{"formula": "TiZrCN", "sg": "R3m", "xc": "rev-vdW-DF2", "volume [Å³ per atom]": 11.1}
{"formula": "Ti2PdIn", "sg": "P4/mmm", "xc": "AM05", "volume [Å³ per atom]": 16.6}
{"formula": "LiPt2Au9", "sg": "P-3m1", "xc": "HSE06", "volume [Å³ per atom]": 16.8}
{"formula": "ScInS2", "sg": "R-3m", "xc": "WC", "formation energy [eV per atom]": -1.52}
{"formula": "NiSn", "sg": "P63/mmc", "xc": "HSEsol", "volume [Å³ per atom]": 16.4, "expt.": "volume = 18.18 Å³/atom (diffraction)"}
{"formula": "Mg2CdZnTeSe3", "sg": "Pmm2", "xc": "HSE06", "remark": "doubtful", "hole mass (harmonic mean over directions) [m_e]": 0.402}
{"formula": "Sn2PtSe6", "sg": "P-31m", "xc": "rVV10", "remark": "without LO-TO splitting", "highest zone-center phonon frequency [cm⁻¹]": 212}
{"formula": "W2Nb3C5", "sg": "P-6m2", "case": "lattice fixed to that of W2Mo3C5", "xc": "OFR2", "density of states within about 0.2 eV of the Fermi level [states/eV per atom]": 0.480}
{"formula": "Mg3ZnSi2O8", "sg": "R-3m", "xc": "r2SCAN", "remark": "without LO-TO splitting", "highest zone-center phonon frequency [cm⁻¹]": 833}
{"formula": "MgZn3S2Se2", "sg": "C2", "xc": "r2SCAN", "highest zone-centre vibration of the computed cell [cm⁻¹]": 355.4, "energy of mixing from Mg2SSe and Zn2SSe in the I-42d structure [meV/atom]": 9.401}
{"formula": "Ti2Ru3Al", "sg": "P4/mmm", "case": "(001) plane strained biaxially by +3.6%", "xc": "r2SCAN+SOC", "volume [Å³ per atom]": 14.8}
{"formula": "Li2HgSnSeTe3", "sg": "Cm", "case": "ε_[010] = +1.6%, uniaxial", "xc": "GW (G0W0 from r2SCAN)", "calculated band gap [eV]": 1.43}